DFT results

Experiment gives Al2SiO5 (Pnma) a band gap of 9.1 eV (single crystal, XPS valence edge plus core-level electron energy loss onset).
Task: estimate the r2SCAN result for orthorhombic Al2SiO5 (Cmcm).
Answer: calculated energy band gap 6.58 eV

Q: What does PBEsol give for tetragonal LaCoCd5 (P4/mmm)?
A: The near-Fermi-level density of states (DOS, window half-width ≈ 0.2 eV) is 1.011 states/eV per atom, the spin polarisation near the Fermi level is -19.62 %, the modulus of rigidity (Hill average) is 17.62 GPa, the Hill-averaged Young's modulus is 48.35 GPa, the elastic modulus C11 is 81.28 GPa and the elastic modulus C12 is 48.15 GPa.

Task: estimate the r2SCAN result for tetragonal ScLa2Ga3 (P4/mmm).
Answer: calculated energy band gap 0.00 eV

Q: What does EV93 give for tetragonal PrMnSi (P4/nmm)?
A: The net magnetization is 1.43 Bohr magnetons per atom.

Q: What does PBEsol give for Ir2CuZn (P4mm) (+1.5% uniaxial strain along [100], other dimensions held)?
A: The lowest q = 0 optical phonon frequency ν_opt (minus sign if imaginary) is 108.1 1/cm.

Task: estimate the HSE06 result for trigonal In3Al3NP5 (P3m1).
Answer: atomic volume 21.2 Å3/atom

Q: What does LDA give for rhombohedral VMo2N3 (R32)?
A: The atomic volume is 9.3 Å3/atom.

Measurements on MgO (Fm-3m) find a volume of 9.34 Å³/atom (300 K, diffraction).
Task: estimate the PBEsol result for MgO (R3m).
Answer: atomic volume 11.9 Å3/atom

Task: estimate the mBEEF result for trigonal HfZr3Pt2N2 (P3m1).
Answer: near-Fermi-level density of states (DOS, window half-width ≈ 0.2 eV) 0.715 states/eV per atom

Q: What does HSE06 give for cubic ZrNi3B (Pm-3m) (remark: without LO-TO splitting)?
A: The maximum zone-center phonon frequency (no LO-TO splitting) is 612 1/cm.

Q: What does r2SCAN give for monoclinic Ca2O2Cl3 (C2/m) (-3% [100] uniaxial strain)?
A: The atomic volume is 21.5 Å3/atom.

Q: What does PBEsol give for K4Na3AgO4 (I-42m)?
A: The low-frequency dielectric constant is 18.5.

Task: estimate the HSE06 result for RbKPo (I-4m2) (remark: doubtful: it includes the strain energy of another functional's geometry).
Answer: excess enthalpy over a mechanical mixture of Fm-3m K2Po and Fm-3m Rb2Po 5.921 meV/atom

Task: estimate the GAM result for orthorhombic CdHg2ZnTeS3 (Amm2) ([010]–[001] shear strain: +6.75%).
Answer: strain energy 10.26 meV/atom and shear stress τ 1.690 GPa

Task: estimate the optB86b-vdW+U result for monoclinic MgCdVO4 (Cm).
Answer: largest on-site spin moment 1.036 μB

Q: What does HSE06 give for orthorhombic Mg3HfZr2Ir3Al3 (Imm2)?
A: The calculated energy band gap is 1.48 eV.

Task: estimate the vdW-DF3-opt1 result for Al3AsSb2 (P63mc) (remark: doubtful: the gap is so narrow that the bands may be inverted).
Answer: hole eff. mass (directional harmonic avg.) 0.200 m_e

Q: What does SevenNet-l3i5 (machine-learned potential) give for orthorhombic W3Ta (Ama2)?
A: The lowest q = 0 optical phonon frequency ν_opt (minus sign if imaginary) is 82.55 1/cm.

Task: estimate the PBEsol+DMFT result for tetragonal LaMo2Ga2C (P4/mmm).
Answer: largest lasting magnetic moment of any d shell in the paramagnetic regime 0.184 μB, maximum instantaneous local moment of a d shell 1.762 μB and quasiparticle mass renormalisation 1.159

Task: estimate the optB86b-vdW result for trigonal SrCdO2 (P3_121).
Answer: atomic volume 18.1 Å3/atom

Q: What does optB86b-vdW give for orthorhombic ScSeF (Cmcm)?
A: The conduction-band effective mass is 2.85 m_e.

Q: What does BEEF-vdW give for trigonal CaInGe (P3m1)?
A: The atomic volume is 27.3 Å3/atom.

Task: estimate the WC result for tetragonal Rb2PbF2Cl2 (I4/mmm).
Answer: calculated energy band gap 3.36 eV

Q: What does vdW-DF-cx give for trigonal Cd2Hg3Zn3Se8 (P3m1) (at the lattice parameters of Cd2Hg3Zn3S8)?
A: The calculated energy band gap is 0.00 eV.

Task: estimate the r2SCAN result for orthorhombic Co2MnNiB2 (Fmm2) ([001]–[100] shear strain: +2.25%) (remark: without LO-TO splitting).
Answer: maximum zone-center phonon frequency (no LO-TO splitting) 576 1/cm

Task: estimate the PBEsol result for rhombohedral Zr2GaC (R3m).
Answer: elastic modulus C13 68.18 GPa, elastic modulus C33 236.3 GPa, elastic modulus C44 77.21 GPa, Drude plasma energy ħω_p averaged over directions 3.911 eV, basal-plane Drude plasma energy ħω_p 4.581 eV and ħω_p,c 1.978 eV

Task: estimate the rev-vdW-DF2 result for tetragonal Zr2Ge (I4/mcm).
Answer: atomic volume 20.2 Å3/atom

Task: estimate the PBEsol result for Rh4Sn7Pb (P-43m).
Answer: bulk modulus B_0 111 GPa

Q: What does MS0 give for tetragonal InAlSb2 (P-4m2) ((001) plane strained biaxially by -1.6%)?
A: The strain energy is 3.825 meV/atom and the average in-plane stress (tensile positive) is -1.236 GPa.

Task: estimate the PET-OMat-S (machine-learned potential) result for tetragonal Hf4CN3 (I4/mmm).
Answer: elastic modulus C44 131.2 GPa, ν_VRH 0.241, polycrystalline longitudinal sound velocity 5.853 km/s, shear sound speed (polycrystalline) 3.419 km/s and Debye temperature from elastic constants 494.6 K

Q: What does r2SCAN give for tetragonal Fr2AsCl5 (I4mm) (+1.5% equibiaxial strain in (001), other strain components zero) (remark: doubtful: two programs disagree under PBEsol)?
A: The birefringence (n_e − n_o) is -0.121.

Task: estimate the PBEsol+DMFT result for orthorhombic Ca2Pt2CoNiP4 (C222).
Answer: largest lasting magnetic moment of any d shell in the paramagnetic regime 0.738 μB, maximum instantaneous local moment of a d shell 1.484 μB and quasiparticle mass renormalisation 1.859